Calculated properties

BaSr2Cd3O6 in C2, no. 5
functional: hybrid DFT (HSE06)
volume: 18 Å³/atom

LaYNi4Si4 in Cmmm
functional: DFT (r2SCAN)
volume: 16 Å³/atom

Nb3GaN in Cmcm, +1.6% biaxial strain in the (001) plane
functional: DFT (r2SCAN)
volume: 15 Å³/atom

AgCu2AsS4 in Pmn21, no. 31
functional: DFT (r2SCAN)
volume: 19 Å³/atom

Nb2Co4Al3 in P-3m1, no. 164
functional: DFT (PBEsol)
volume: 13 Å³/atom

C5H5NO3S in P21/c, at 3 GPa
functional: MACE-MPA-0+D3(BJ) (machine-learned potential)
volume: 9 Å³/atom
experimental value: C5H5NO3S (P21/c) at ambient pressure: volume = 10.26 Å³/atom (298 K, diffraction)

CrPd2Ag6 in C2/m, no. 12
functional: MACE-MPA-0 (machine-learned potential)
volume: 17 Å³/atom

sulfur(IV) oxide in Aea2, no. 41, under an applied pressure of 6 GPa
functional: r2SCAN+D3(BJ)
volume: 13 Å³/atom
experimental value: SO2 (Aea2) at ambient pressure: volume = 18.45 Å³/atom (143 K, diffraction)

Cd3HgZn4Se8 in R3m, no. 160, under an applied pressure of 3 GPa
functional: SevenNet-0 (machine-learned potential)
volume: 25 Å³/atom

USn in R-3m, no. 166, ε_[0001] = +0.8%, uniaxial
functional: DFT (LDA)
volume: 22 Å³/atom

ZnSnP14 in Pnma, -1.5% uniaxial strain along [010]
functional: WC
volume: 19 Å³/atom

RhNiZnGa in F-43m, +3.6% biaxial strain in the (110) plane
functional: MACE-MPA-0 (machine-learned potential)
volume: 14 Å³/atom

In3Al2P2Sb3 in R3m, no. 160, ε_[1-100] = +1.2%, uniaxial
functional: PET-OMat-S (machine-learned potential)
volume: 30 Å³/atom

Nd2NiO4 in I4/mmm, no. 139
functional: DFT (r2SCAN)
volume: 13 Å³/atom
experimental value: volume = 12.96 Å³/atom (diffraction)

Ni4VSi3 in Cmm2, no. 35
functional: MACE-MPA-0 (machine-learned potential)
volume: 11 Å³/atom

TiTaO4 in P21/c, no. 14
functional: DFT (PBEsol)
volume: 11 Å³/atom

Cu2ZnGaTe4 in I-4, no. 82, ε_[100] = +1%, uniaxial
functional: hybrid DFT (HSE06)
volume: 27 Å³/atom

magnesium boronitride in P4/mmm, no. 123, ε_[001] = +0.5%, uniaxial
functional: hybrid DFT (HSE06)
volume: 11 Å³/atom
experimental value: unstrained Mg3BN3 (P63/mmc): volume = 12.46 Å³/atom (diffraction)

nickel monotelluride in I4/m, no. 87
functional: r2SCAN+SOC
volume: 20 Å³/atom
experimental value: NiTe (P63/mmc): volume = 18.15 Å³/atom (diffraction)

La3Ga5SnO14 in P321
functional: DFT (PBEsol)
volume: 13 Å³/atom
experimental value: volume = 13.19 Å³/atom (diffraction)

Zr5Ru4Co in P4/mmm, no. 123, under an applied pressure of 6 GPa
functional: DFT (r2SCAN)
volume: 17 Å³/atom

KAuS2O8 in P-1, no. 2
functional: DFT (r2SCAN)
volume: 14 Å³/atom
experimental value: KAuS2O8 (C2/c): volume = 13.87 Å³/atom (diffraction)

Ta3Ru3Pd2 in Pmmm, no. 47, -2.25% isotropic strain within the (100) plane
functional: DFT (PBEsol)
volume: 15 Å³/atom

HfCoGe in Pnma, +0.5% uniaxial strain along [010]
functional: DFT (PBEsol)
volume: 15 Å³/atom

Ba2PbBr3I3 in P-6, no. 174
functional: DFT (r2SCAN)
volume: 36 Å³/atom

GaB3N4 in Imm2, no. 44, under an applied pressure of 6 GPa
functional: GFN1-xTB (tight binding)
volume: 9 Å³/atom

Cd3SbCl3 in Pm-3m, no. 221
functional: DFT (LDA)
volume: 24 Å³/atom

Nb2Re2S7Te in Pm, no. 6, ε_[010] = +0.5%, uniaxial
functional: MACE-MPA-0+D3(BJ) (machine-learned potential)
volume: 19 Å³/atom

GeSn11 in P31m
functional: DFT (r2SCAN)
volume: 34 Å³/atom

Cs2FeBrF6 in I4/mmm, no. 139
functional: DFT (PBEsol)
volume: 20 Å³/atom

Cs3RhF6 in R-3
functional: DFT (PBEsol)
volume: 21 Å³/atom

Cr7Ge in Pm-3, no. 200
functional: DFT (PBEsol)
volume: 11 Å³/atom